Simulation summary

compound & space group & case & method & remark & result & observed \\
\hline
Ti4CO & Imma & (101) surface & r²SCAN & - & surface energy 2.05 J/m2 & - \\
KCu$_{3}$ZnAs$_{2}$ & P2/m & - & r²SCAN & - & volume 18.4 Å³/atom & - \\
Li$_{2}$SnSiS$_{4}$ & I$\bar{4}$2m & - & PBEsol & - & formation energy -0.92 eV/atom & - \\
Ba$_{6}$ZrO$_{8}$ & I4/mmm & - & HSE06 & - & computed band gap 3.49 eV & - \\
HfGa & Pbcm & - & r²SCAN & - & computed band gap 0.00 eV & - \\
CrAl$_{15}$Sb$_{12}$As$_{4}$ & R3m & - & HSEsol & - & volume 27.2 Å³/atom & - \\
Ag$_{16}$Al$_{15}$SbSe$_{8}$S$_{24}$ & P1 & - & HSE06 & - & net magnetic moment 0.00 μB/atom & - \\
monoclinic VTe$_{2}$ & - & (20$\bar{1}$) surface plane & r2SCAN+rVV10 & - & surface energy 0.23 J/m2 & - \\
BaW$_{2}$O$_{6}$ & Cmcm & - & r²SCAN & - & volume 14.1 Å³/atom & - \\
SrWN$_{3}$ & P2$_{1}$/c & - & HSE06 & - & computed least direct gap 2.32 eV; computed band gap with spin-orbit coupling 2.15 eV; density 7.04 g/cm³; energy above competing phases 108 meV/atom & - \\
TiAs$_{2}$ & Pnnm & - & PBEsol & - & shear modulus 79 GPa; Young's modulus 195 GPa & - \\
beta-CuSCN & P6$_{3}$mc & - & r²SCAN & - & shear modulus 16 GPa; Young's modulus 45 GPa & - \\
TlHoTe$_{4}$ & P4/nbm & - & r2SCAN+rVV10 & - & density 7.47 g/cm³; energy above competing phases 9 meV/atom & - \\
Sr$_{2}$SnO$_{4}$ & Cmce & - & r²SCAN & - & density 5.71 g/cm³; energy above competing phases -10 meV/atom; cohesive energy 5.24 eV/atom & - \\
Bi$_{3}$SbTe$_{6}$ & P2$_{1}$/m & interstitial nitrogen (N$_\text{i}$) & the study of a defect (r2SCAN+rVV10, against HSE06's band edges) & - & defect's formation energy in mid-gap, under the growth that favours it 2.90 eV; interstitial's formation energy in mid-gap, from its element 1.87 eV & - \\
Nb$_{3}$Tc & P4/mmm & (211) surface plane & r²SCAN & - & surface energy 2.90 J/m2 & - \\
Mg2Cd2TeSe3 & C2 & - & HSEsol & - & net magnetic moment 0.00 μB/atom & - \\
Hf5Ga3 & P63/mcm & (10-12) surface & r²SCAN & - & surface energy 1.91 J/m2 & - \\
CsYZnSe$_{3}$ & Cmcm & - & r2SCAN+rVV10 & - & volume 29.6 Å³/atom & volume = 29.82 Å³/atom (153 K, diffraction) \\
Sc6AsSe3 & P21/m & (100) surface & r²SCAN & on (100), next to Sc & energy of H2's fragments side by side in r2SCAN -1.98 eV & - \\
Gd$_{2}$Ni$_{2}$In & Cmmm & - & r²SCAN & - & bulk modulus 81 GPa & - \\
ZrSnO$_{3}$ & R$\bar{3}$ & interstitial fluorine (F$_\text{i}$) & the study of a defect (r2SCAN+rVV10, against HSE06's band edges) & - & defect's formation energy in mid-gap, under the growth that favours it 0.45 eV; mid-gap cost of interstitial F from its element -3.33 eV & - \\
ZrFe$_{2}$P$_{12}$ & C2/c & - & r2SCAN+rVV10 & - & net magnetic moment 0.00 μB/atom & - \\
Ag2MgSiTe4 & I-4 & - & the study of doping limits (r2SCAN, against HSE06's band edges) & - & p-type doping limit above the valence-band top 0.22 eV; n-type doping limit below the conduction-band bottom 0.95 eV & - \\